Crystal; Symmetry; Case; measured; Method; Remark; Result
BeHg3S4; P-43m; -; -; HISS+SOC; -; calculated Eg 1.87 eV
InAl3P3Sb; P3m1; in the InGa3P3Sb lattice; -; SevenNet-0 (machine-learned potential); without LO-TO splitting; ω_max(Γ) 408 1/cm
CaZnGa2Al; I-4m2; +3% biaxial (001) strain at constant perpendicular cell length; -; BEEF-vdW; -; "N(E) within ~0.2 eV of EF 0.260 states/eV per atom; energy relative to the unstrained structure 12.09 meV per atom; mean in-plane stress σ∥ (positive = tensile) 3.241 GPa"
RhPdAg4; Pmmm; -; -; WC; -; net spin moment 0.08 μB per atom
InGaTe2; R-3m; -; -; DFT-r2SCAN; -; "ρλ figure of merit for basal-plane transport 13.26 10⁻¹⁶ Ω m²; ρλ along the c-axis 14.19 10⁻¹⁶ Ω m²"
TiTaSi2; Pmc2_1; -; -; TPSS; -; average volume per atom 14.8 A^3/atom
TiCuAl4; Amm2; -; -; SevenNet-l3i5 (machine-learned potential); -; lowest zone-centre optic mode frequency (negative when imaginary) 77.86 1/cm
HgMg3STe3; Amm2; -; -; DFT-HSE06; -; effective mass of electrons 0.16 m_e
Mo3W; Fm-3m; -; -; DFT (LDA); without LO-TO splitting; ω_max(Γ) 228 1/cm
Ag3PS4; I-42m; -; Ag3PS4 (Pmn21): band gap 2.43 eV (powder, diffuse reflectance); MS0; -; calculated minimum vertical band gap 1.817 eV
In2Ga5P3As4; R3m; -; -; DFT-HSE06; -; calculated minimum vertical band gap 1.347 eV
MgAl2O4 spinel; Fd-3m; under uniaxial strain of -0.8% in the [110] direction; -; HSE12s; -; calculated minimum vertical band gap 7.618 eV
CrGaNb2O8; C2/m; -; -; SevenNet-0 (machine-learned potential); -; Debye temperature from elastic constants 388.7 K
Pt2CuZn; Cmmm; -; -; DFT-r2SCAN; -; calculated Eg 0.00 eV
Ag3BiS2Te2; C2; -; -; DFT-r2SCAN; without LO-TO splitting; ω_max(Γ) 240 1/cm
MoNbS2Se2; P-6m2; on the lattice of MoVS2Se2; -; rVV10; -; lowest zone-centre optic mode frequency (negative when imaginary) 28.08 1/cm
NiRh5; P-6m2; -; -; PET-OMat-S (machine-learned potential); -; lowest zone-centre optic mode frequency (negative when imaginary) 59.18 1/cm
Fe3Ni3Sb2As; P-6; -; -; PBEsol+DMFT; not the ground state; "largest long-lived d-shell local moment in the paramagnetic state 2.096 μ_B; max. instantaneous d moment 2.489 μ_B"
CsNaLiTaS4; I-4; under 3 GPa; -; DFT-PBEsol; -; "lowest zone-centre optic mode frequency (negative when imaginary) 48.06 1/cm; ⟨ε∞⟩ 4.630; zero-frequency electronic refractive index (directional average) 2.152; Δn (ne − no) 0.046"
HgPbF6; R-3; -; -; AM05; -; lowest zone-centre optic mode frequency (negative when imaginary) 45.60 1/cm
HfRhPtZn; I-4m2; -; -; HISS+SOC; -; calculated Eg 0.00 eV
Hf2TaIrO8; Cmm2; -; -; DFT-PBEsol; without LO-TO splitting; ω_max(Γ) 804 1/cm
BiNbO4; I4_1/a; -; BiNbO4 (phase not stated): band gap 2.6 eV; DFT-HSE06; -; calculated Eg 4.13 eV
NbPtZn; P-6m2; -; -; HISS; -; calculated Eg 0.00 eV
BaPt2Cu3; P6/mmm; -; -; DFT-r2SCAN; -; electrical resistivity at 300 K 15.3 μΩ·cm
CsAlTe2; C2/c; -; -; AFQMC; -; E_coh 3.274 eV per atom
NdOF; P4/nmm; -; -; DFT-r2SCAN; -; net spin moment 1.00 μB per atom
MnGa2S2O2; C2; -; -; DFT-PBEsol; not the ground state; average volume per atom 16.7 A^3/atom
AlB2-type ZrB2; P6/mmm; -; -; SevenNet-l3i5 (machine-learned potential); -; lowest zone-centre optic mode frequency (negative when imaginary) 349.0 1/cm
AuPO4; I-4; -; -; DFT-r2SCAN; doubtful: two programs disagree under PBEsol; "lattice thermal conductivity (κxx + κyy + κzz)/3 at 300 K 27.28 W/(m K); in-plane (⊥ c) lattice thermal conductivity at 300 K 36.54 W/(m K); lattice thermal conductivity (κxx + κyy + κzz)/3 at 300 K with one isotope per element 27.29 W/(m K)"
La3As2Se; Immm; on the lattice of La3As2S; -; DFT-PBEsol; without LO-TO splitting; ω_max(Γ) 182 1/cm
InP; I4/m; under 1 GPa; InP (zinc blende (B3), F-43m) at ambient pressure: highest zone-centre phonon 306.9 cm⁻¹ (confocal micro-Raman); DFT-PBEsol; without LO-TO splitting; ω_max(Γ) 361 1/cm